Computed values

| Compound | Space group | System | Theory | Volume [Å³ per atom] | observed |
|---|---|---|---|---|---|
| 1T-PtSe2 | P-3m1 | at 0.5 GPa | PBE+D3(BJ) | 19.6 | PtSe2 (P-3m1) at ambient pressure: volume = 20.18 Å³/atom (diffraction) |
| Pb₂HfNbO₆ | P4/mmm | (110) biaxial strain, ε = +2.4% | PET-OMAD-S (machine-learned potential) | 14.0 | - |